DFT results

According to r²SCAN+D4, scheelite LiGdF4 has a bulk modulus B0 of 85 GPa. When LiGdF4 (I41/a) is measured, the bulk modulus is 76 GPa (Birch-Murnaghan fit).
At the AM05 level, rock-salt HfC in Fm-3m shows a bulk modulus B0 of 255 GPa. In the lab, it shows a bulk modulus of 243 GPa (rock salt, single crystal, from measured single-crystal elastic constants).
According to vdW-DF-cx, NiSO4·H2O in C2/c has a bulk modulus B0 of 70 GPa. In experiments on NiSO4·H2O (C2/c), the bulk modulus is 60 GPa (monoclinic kieserite type (alpha), high-pressure crystallography).
At the PBE level, In in I4/mmm shows a bulk modulus B0 of 36 GPa. Experiment gives it a bulk modulus of 39.6 GPa (isothermal).
According to PBE, α-Ge has a bulk modulus B0 of 59 GPa. As measured, it has a bulk modulus of 77.8 GPa (single crystal, 298 K, from single-crystal stiffnesses).
According to rVV10, gray tin (Sn) has a bulk modulus B0 of 35 GPa. Experiment gives it a bulk modulus of 43 GPa (diamond cubic (alpha)).
At the r2SCAN level, defect stannite HgIn2Te4 shows a bulk modulus B0 of 28 GPa. When it is measured, the bulk modulus is 29.9 GPa (defect stannite, single crystal, ultrasonic pulse superposition).
At the PBEsol level, Ni3Sn4 in C2/m shows a bulk modulus B0 of 116 GPa.
According to r²SCANh, Ba2YCu4O8 (Y124) has a bulk modulus B0 of 118 GPa. In experiments on it, the bulk modulus is 112 GPa (powder, fitted with B' = 8, high-pressure X-ray diffraction).
At the PBE+D3 level, sphalerite ZnSe shows a bulk modulus B0 of 63 GPa. In the lab, it shows a bulk modulus of 61.8 GPa.
According to PBE0, A7 Sb has a bulk modulus B0 of 37 GPa. Experiment gives it a bulk modulus of 36.9 GPa (piston displacement).
According to rev-vdW-DF2, fluorite-type AuGa2 has a bulk modulus B0 of 70 GPa.
According to revPBE+D3, rock-salt PbSe in Fm-3m has a bulk modulus B0 of 52 GPa. Experiment gives it a bulk modulus of 48.5 GPa.
According to PBE+D3, Reuss's bound, as under hydrostatic pressure, hcp Cd has a bulk modulus B0 of 51 GPa. In experiments on it, the bulk modulus is 47.7 GPa.
According to optB86b-vdW, YAB (YAl3(BO3)4) has a bulk modulus B0 of 194 GPa.
At the PET-MAD, Reuss's bound at 300 K, on a structure that the potential relaxed and DFT didn't level, cubic Lu2O3 shows a bulk modulus B0 of 139 GPa. When it is measured, the bulk modulus is 161 GPa (powder, sonic resonance).
According to r²SCAN+D4, sillenite-type Bi12TiO20 has a bulk modulus B0 of 65 GPa.
According to LAK, B2 CuZn has a bulk modulus B0 of 120 GPa. In experiments on it, the bulk modulus is 116.2 GPa (from measured elastic constants).
At the PBE+D3 level, α-MoSi2 in I4/mmm shows a bulk modulus B0 of 223 GPa. In the lab, MoSi2 (I4/mmm) shows a bulk modulus of 188.7 GPa (tetragonal, 298 K, sample density 5.966 g/cm3, about 95% dense).
At the BEEF-vdW level, NaMnF3 in Pnma shows a bulk modulus B0 of 59 GPa.
According to r²SCAN+rVV10, stolzite (PbWO4) has a bulk modulus B0 of 81 GPa. Measurements on it find a bulk modulus of 66 GPa (powder, equation of state fitted to measured pressure-volume data).
At the MS2 level, Al2W3O12 in Pbcn shows a bulk modulus B0 of 55 GPa.
According to BLYP, GdPdBi in F-43m has a bulk modulus B0 of 64 GPa.
According to vdW-DF2, Reuss's bound, as under hydrostatic pressure, CuCrO2 in R-3m has a bulk modulus B0 of 129 GPa. In the lab, CuCrO2 (R-3m) shows a bulk modulus of 156.7 GPa (powder, high-pressure X-ray diffraction).